How well do first-principles methods describe Heusler MgNi2Sn?

Volume: calculated: SevenNet-0 (machine-learned potential) 14.57 Å³/atom; PET-OMAD-S (machine-learned potential) 14.14 Å³/atom; SCAN 14.01 Å³/atom; r²SCAN 14.26 Å³/atom; LDA 13.59 Å³/atom; HSE 14.25 Å³/atom; MACE-MPA-0 (machine-learned potential) 14.65 Å³/atom; GGA-PBE 14.75 Å³/atom; GGA-PBEsol 14.13 Å³/atom; SevenNet-l3i5 (machine-learned potential) 14.6 Å³/atom; r²SCAN+rVV10 14.1 Å³/atom; WC 14.26 Å³/atom; PET-OMat-S (machine-learned potential) 14.65 Å³/atom; r²SCAN-L 14.42 Å³/atom | measured: 14.17 Å³/atom (diffraction)
Lattice constant a: calculated: r²SCAN 6.11 Å; GGA-PBE 6.179 Å; GGA-PBEsol 6.092 Å | measured: 6.109 Å (Cu2AlMn type (L21)); 6.097 Å (D0_3)